## B4As3P [I-42m]
r²SCAN results
shear modulus: 145 GPa
modulus of elasticity: 328 GPa

## rhombohedral YBiZrO$_5$ (yttrium bismuth zirconium oxide) [R3m], (10$\bar{1}$7) surface plane
r2SCAN+rVV10 results
surface energy: 0.82 J/m²

## orthorhombic LiAlSi$_2$C$_3$ [Cmc2$_1$]
r²SCAN results
formation enthalpy: -0.15 eV per atom

## hexagonal TiMn$_2$ intermetallic [P6$_3$/mmc]
r²SCAN results
volume: 14.2 Å³/atom
observed: volume 13.38 Å³/atom (diffraction)

## hexagonal GaAlSi4As2 [P63mc]
r2SCAN+rVV10 results
formation enthalpy: -0.22 eV per atom

## tetragonal BaSrLa$_2$O$_4$ (barium strontium lanthanum oxide) [P4/mmm], (112) surface plane
r²SCAN results
vacuum work function: 2.78 eV

## tetragonal BeGa$_2$O$_4$ (beryllium gallium oxide) [I$\bar{4}$2d], (312) surface plane
r²SCAN results
surface energy: 1.64 J/m²

## monoclinic Si$_3$O$_6$At [C2/m]
r²SCAN results
calculated band-gap energy: 1.46 eV